Calculated properties

* BC₂N (space group R3m): GGA-PBE ρ_calc 3.45 g cm⁻³, decomposition energy (negative if stable) 288 meV/atom, cohesion energy 7.15 eV per atom
* CsFeI₃ (space group P6₃/mmc): r2SCAN+rVV10 maximum on-site magnetic moment 3.53 Bohr magnetons, μ_0M_s 0.00 T
* RhVCl₆ (space group Fdd2): GGA-PBE ρ_calc 3.10 g cm⁻³, decomposition energy (negative if stable) 22 meV/atom, cohesion energy 3.43 eV per atom
* KCd₄As₃ (space group P4/mmm): r2SCAN+rVV10 K_0 33 GPa
* Sc₂CF₂ (space group R3̄m): QSGW with the vertex quasiparticle band gap from QSGW including vertex corrections 2.30 eV, minimum vertical gap E_g,dir at the vertex-corrected QSGW level 2.73 eV
* ZnInGaS₄ (space group P3m1): HSE calculated smallest valence-to-conduction band separation at the same k-point 0.15 eV
* Ti5Ge3 (space group P63/mcm): GGA-PBE ρ_calc 5.84 g cm⁻³, decomposition energy (negative if stable) -81 meV/atom, cohesion energy 5.40 eV per atom, DOS at the Fermi level 0.63 per eV per atom
* BaB₂O₃F₂ (space group C2): HSE calculated smallest valence-to-conduction band separation at the same k-point 8.19 eV, ρ_calc 4.54 g cm⁻³, decomposition energy (negative if stable) 49 meV/atom
* Fe₄BeB (space group P4/mcc), transition: Curie: PBE linear response Weiss temperature from linear-response exchange parameters 1363 K, energy width of the spin-wave dispersion from a linear-response (LR) calculation 687 meV, D_sw (linear response) 241 meV Å²
* Ta₄Co₃B₂ (space group Cmmm): GGA-PBE formation energy from the elements -0.40 eV per atom
* iron phosphate (space group P6₃): r2SCAN+U average volume per atom 17.6 Å3/atom [expt.: FePO4 (P3121): volume 13.66 Å³/atom (293 K, diffraction)]
* PrMg8Pt (space group P4/m): r²SCAN (remark: 4f moments left out) magnetic moment 0.00 Bohr magnetons per atom
* BiOsTcO₆ (space group P3̄1c): r²SCAN average volume per atom 13.1 Å3/atom
* La₃(CN₂)₄Br (space group P2₁/m): r2SCAN+rVV10 magnetic moment 0.00 Bohr magnetons per atom
* graphitic BC₃ (space group P6₃/mmc): r2SCAN+rVV10 average volume per atom 10.1 Å3/atom
* nickel oxyhydroxide (space group P2₁/c): r2SCAN+U formation energy from the elements -1.01 eV per atom [expt.: NiO(OH) (phase not stated): formation enthalpy -391.2 kJ/mol, or -1.014 eV/atom (298 K)]
* U₅Si₃C (space group P6₃/mcm), no spin: r²SCAN formation energy from the elements -0.21 eV per atom
* Cs₂VCl₆ (space group I4/mmm): r2SCAN+rVV10 (remark: the magnetic order is undecided) maximum on-site magnetic moment 0.93 Bohr magnetons, μ_0M_s 0.00 T, energy change from FM to the most stable non-FM ordering -1 meV per magnetic atom
* Rb₂Pb₂TeSe₂ (space group C2/c): r2SCAN+rVV10 average volume per atom 39.4 Å3/atom
* Mn₃Cl₅ (space group P3̄m1): r2SCAN+U+rVV10 formation energy from the elements -1.48 eV per atom
* CsSnVSe₄ (space group P2₁): GGA-PBE ρ_calc 4.20 g cm⁻³, decomposition energy (negative if stable) 3 meV/atom, cohesion energy 3.59 eV per atom
* KMnO₂ (space group Pmn2₁): r2SCAN+U+rVV10 maximum on-site magnetic moment 3.30 Bohr magnetons, μ_0M_s 0.00 T, energy change from FM to the most stable non-FM ordering -47 meV per magnetic atom
* barium iodate (space group C2/c): GGA-PBE ρ_calc 4.28 g cm⁻³, decomposition energy (negative if stable) 45 meV/atom, cohesion energy 3.59 eV per atom [expt.: density 5.23 g/cm³ (293 K)]
* USnP₂ (space group P4/nmm): GGA-PBE magnetic moment 0.58 Bohr magnetons per atom